Calculated properties

BLYP predicts that rock-salt YbS has a cell parameter a of 5.713 angstrom. Experimentally, it has a = 5.68 Å. BLYP gives Ni₂Mo₃O₈ in P6₃mc a cell parameter a of 5.848 angstrom and a unit-cell edge length c of 10.060 angstrom. In the lab, it shows a = 5.747, c = 9.863 Å (15 K, neutron powder diffraction). SCAN gives Pb₂VO₂(SeO₃)₂Cl in P2₁ a cell parameter a of 8.375 angstrom, a cell parameter along the b axis of 5.284 angstrom, a unit-cell edge length c of 10.722 angstrom and a unit-cell angle β of 111.99 degrees. Experiment gives it a = 8.333, b = 5.317, c = 10.71 Å (single crystal, 293 K, single-crystal X-ray diffraction, on the paper's own axes). r2SCAN predicts that antifluorite Rb₂O in Fm3̄m has a cell parameter a of 6.753 angstrom. When it is measured, a = 6.755 Å (anti-fluorite, 298 K).